DFT results

Measurements on unstrained HfFe6Ge6 (P6/mmm) find an ordered moment of 1.9 μB (for Fe, powder neutron diffraction at low temperature). According to DFT (PBEsol), HfFe₆Ge₆ [P6/mmm] (biaxially strained by -2.4% in the (10-10) plane, cell otherwise fixed) has a D(E) averaged from about 0.4 eV below to about 0.4 eV above EF of 0.920 states/eV per atom, a spin polarisation in the vicinity of the Fermi level of -44.46 %, a maximum site-projected spin moment of 1.253 μB and an average in-plane stress (tensile positive) of -12.07 GPa. At the DFT (PBEsol) level, Ti₃W₃Al₂C₄ [P3m1] (+0.8% axial strain in the [0001] direction) shows a D(E) averaged from about 0.4 eV below to about 0.4 eV above EF of 0.384 states/eV per atom, a strain energy per atom of 0.719 meV atom⁻¹ and a σ_uniaxial (tensile > 0) of 2.505 GPa. According to PBEsol+D3(BJ), Hg₂Sn₂AsSb₃ [Cm] has a D(E) averaged from about 0.4 eV below to about 0.4 eV above EF of 0.173 states/eV per atom. According to TASK, MoWO₅ [C2/c] has a D(E) averaged from about 0.4 eV below to about 0.4 eV above EF of 0.424 states/eV per atom. At the r2SCAN+SOC level, NbMoCu₂Al₄ [P-4m2] shows a D(E) averaged from about 0.4 eV below to about 0.4 eV above EF of 0.594 states/eV per atom. According to r2SCAN meta-GGA, Ag₄CuAuBi₂Te₈ [I-4m2] (lattice parameters set to Ag₄CuAuV₂Te₈ values) has a D(E) averaged from about 0.4 eV below to about 0.4 eV above EF of 0.636 states/eV per atom. At the r2SCAN+rVV10 level, Y₂ScZn₆Al₆ [Fmmm] (+1.2% axial strain in the [001] direction) shows a D(E) averaged from about 0.4 eV below to about 0.4 eV above EF of 0.266 states/eV per atom, a strain energy per atom of 1.167 meV atom⁻¹ and a σ_uniaxial (tensile > 0) of 1.580 GPa. At the r2SCAN meta-GGA level, Y₇In₂Se₃ [C2/m] ((001) biaxial strain, ε = +3%) (remark: doubtful: the average over energy may be far from the value at the Fermi level itself, and can even change the other way) shows a D(E) averaged from about 0.4 eV below to about 0.4 eV above EF of 0.761 states/eV per atom.